| compound | space group | system | method | remark | result | lab value |
|---|---|---|---|---|---|---|
| Mg2Cd2SeTe3 | C2, monoclinic | P_Te defect (site 2 of 3), 1 in every 12 substituted | r²SCAN | - | lattice constant a 8.997 Å; lattice constant b 12.68 Å; lattice constant c 8.969 Å; mean distance from the doped site to its 4 nearest neighbours 2.503 Å; change in volume per atom -2.043 % | - |
| ZrMnGa5 | P4/mmm, tetragonal | - | PBEsol | - | lattice constant a 4.073 Å; lattice constant c 6.736 Å | - |
| HfCuAl2 | P4/mmm, tetragonal | - | r²SCAN | - | lattice constant a 4.004 Å; lattice constant c 3.950 Å | - |
| LiNbO3-type ZnGeO3 | - | - | r²SCAN | - | lattice constant a 5.026 Å; lattice constant c 13.07 Å; density 6.483 g/cm³; mean distance to the nearest neighbour 1.897 Å; mean distance from Zn to its 3 nearest neighbours 1.977 Å | - |
| L12 PtCu3 | - | Lu_Pt defect, 1 in every 8 substituted | r²SCAN | - | lattice constant a 3.710 Å; mean distance from the doped site to its 12 nearest neighbours 2.689 Å; change in volume per atom 2.205 % | - |
| CaLa2SbN | P4/mmm, tetragonal | - | r²SCAN | - | lattice constant a 5.065 Å; lattice constant c 4.913 Å | - |
| tiemannite (HgSe) | - | Pt_Hg defect, 1 in every 16 substituted | r²SCAN | - | lattice constant a 6.152 Å; mean distance from the doped site to its 4 nearest neighbours 2.453 Å; change in volume per atom -1.503 % | - |
| MgCu5 | F-43m | - | r²SCAN | - | lattice constant a 6.783 Å | - |
| infinite-layer SrCuO2 | P4/mmm | Gd substituting for Sr, 1 in 8 | PBEsol | - | lattice constant a 3.898 Å; lattice constant c 3.368 Å; mean distance from the doped site to its 8 nearest neighbours 2.447 Å; change in volume per atom -0.958 % | - |
| V2CrCo | P4/mmm | - | PBEsol | - | lattice constant a 2.874 Å; lattice constant c 5.664 Å | - |
| YB4 | P4/mbm, tetragonal | - | r²SCAN | - | lattice constant a 7.103 Å; lattice constant c 4.018 Å | a = 7.099 Å (UB4 type, single crystal, 298 K) |
| Ca6SeTe5 | C2/m, monoclinic | I_Te defect (site 1 of 3), 1 in every 20 substituted | r²SCAN | - | lattice constant a 7.726 Å; lattice constant b 13.36 Å; lattice constant c 7.725 Å; mean distance from the doped site to its 6 nearest neighbours 3.316 Å; change in volume per atom -0.166 % | - |
| CuAl2-type Ta2Ni | - | Bi_Ta defect, 1 in every 16 substituted | r²SCAN | - | lattice constant a 6.213 Å; lattice constant c 4.868 Å; mean distance from the doped site to its 15 nearest neighbours 3.048 Å; change in volume per atom 1.323 % | - |
| In3Al4As7 | Cm, monoclinic | Si_As defect (site 1 of 7), 1 in every 21 substituted | r²SCAN | - | lattice constant a 7.177 Å; lattice constant b 4.143 Å; lattice constant c 23.84 Å; mean distance from the doped site to its 4 nearest neighbours 2.457 Å; change in volume per atom 0.093 % | - |
| AgSnGeSe4 | C2, monoclinic | - | PBEsol | - | lattice constant a 8.548 Å; lattice constant b 10.77 Å; lattice constant c 6.055 Å; density 5.155 g/cm³; mean distance to the nearest neighbour 2.462 Å; mean distance from Ge to its 4 nearest neighbours 2.381 Å | - |
| OsRuAl4 | Pmc21 | - | r²SCAN | - | lattice constant a 4.155 Å; lattice constant b 7.958 Å; lattice constant c 5.044 Å; density 7.950 g/cm³; mean distance to the nearest neighbour 2.570 Å; mean distance from Ru to its 10 nearest neighbours 2.638 Å | - |
| BaY2O4 | Cmcm, orthorhombic | Ac_Ba defect, 1 in every 4 substituted | r²SCAN | - | lattice constant a 3.427 Å; lattice constant b 11.28 Å; lattice constant c 11.33 Å; mean distance from the doped site to its 6 nearest neighbours 2.610 Å; change in volume per atom -1.044 % | - |
| MgHgSe2 | Pmn21, orthorhombic | - | r²SCAN | - | lattice constant a 4.303 Å; lattice constant b 8.539 Å; lattice constant c 6.060 Å; density 5.710 g/cm³; mean distance to the nearest neighbour 2.598 Å; mean distance from Se to its 4 nearest neighbours 2.626 Å | - |
| Pb7S3Se2Te2 | P1, triclinic | P_Se defect (site 1 of 2), 1 in every 4 substituted | PBEsol | - | lattice constant a 4.289 Å; lattice constant b 9.602 Å; lattice constant c 10.64 Å; mean distance from the doped site to its 6 nearest neighbours 2.910 Å; change in volume per atom -1.231 % | - |
| As2Te3 | P-1 | - | rVV10 | - | lattice constant a 4.133 Å; lattice constant b 7.564 Å; lattice constant c 10.20 Å | - |
| triclinic CuWO4 | P-1 | - | r²SCAN | not the ground state | lattice constant a 4.719 Å; lattice constant b 4.872 Å; lattice constant c 5.872 Å; density 7.746 g/cm³; mean distance to the nearest neighbour 1.849 Å; shortest distance between two atoms 1.772 Å | a = 4.71, b = 5.845, c = 4.888 Å (on the paper's own axes), density = 7.79 g/cm³ (distorted wolframite, single crystal, X-ray density, X-ray diffraction) |
| BaZrAs2O8 | C2/m, monoclinic | Sr_Ba defect, 1 in every 4 substituted | r²SCAN | - | lattice constant a 8.589 Å; lattice constant b 5.589 Å; lattice constant c 7.899 Å; mean distance from the doped site to its 6 nearest neighbours 2.637 Å; change in volume per atom -1.617 % | - |
| Tl2TeS3 | Pnma, orthorhombic | - | PBEsol | - | lattice constant a 7.800 Å; lattice constant b 13.41 Å; lattice constant c 5.959 Å | a = 8.155, b = 13.526, c = 5.965 Å (293 K, diffraction, on the paper's own axes) |
| V2MoAu | P4/mmm, tetragonal | - | r²SCAN | - | lattice constant a 3.143 Å; lattice constant c 6.011 Å | - |
| HfTi7C2N2 | Pmm2, orthorhombic | F_N defect (next to 2 Hf and 4 Ti), 1 in every 6 substituted | r²SCAN | - | lattice constant a 3.111 Å; lattice constant b 7.048 Å; lattice constant c 7.209 Å; mean distance from the doped site to its 6 nearest neighbours 2.210 Å; change in volume per atom 0.673 % | - |
| AgCr4AlS8 | F-43m, cubic | - | r²SCAN | not the ground state | lattice constant a 10.10 Å | - |
| LaNiO3 | R-3c | Rh substituting for Ni, 25% Rh | r²SCAN | - | lattice constant a 5.552 Å; lattice constant c 13.14 Å; mean distance from the doped site to its 6 nearest neighbours 1.992 Å; change in volume per atom 5.184 % | - |
| antifluorite Mg2C | - | Rh_Mg defect, 2.5% Rh substitution | r²SCAN | doubtful: the cell's symmetry or starting geometry may have kept it from a lower structure | lattice constant a 5.418 Å; mean distance from the doped site to its 4 nearest neighbours 2.393 Å; change in volume per atom -0.239 % | - |
| TaSi3C4 | Amm2 | - | r²SCAN | - | lattice constant a 3.147 Å; lattice constant b 6.411 Å; lattice constant c 9.018 Å | - |
| CaY2Cu6 | P6/mmm | - | r²SCAN | - | lattice constant a 7.271 Å; lattice constant c 3.633 Å | - |
| Pd3CuGa2 | P4/mmm | - | r²SCAN | - | lattice constant a 3.136 Å; lattice constant c 8.552 Å; density 10.31 g/cm³; mean distance to the nearest neighbour 2.611 Å; shortest distance between two atoms 2.585 Å | - |
| Zr2GaC | R3m, rhombohedral | Li_Ga defect, 1 in every 7 substituted | r²SCAN | - | lattice constant a 3.322 Å; lattice constant c 21.51 Å; mean distance from the doped site to its 13 nearest neighbours 3.110 Å; change in volume per atom 0.505 % | - |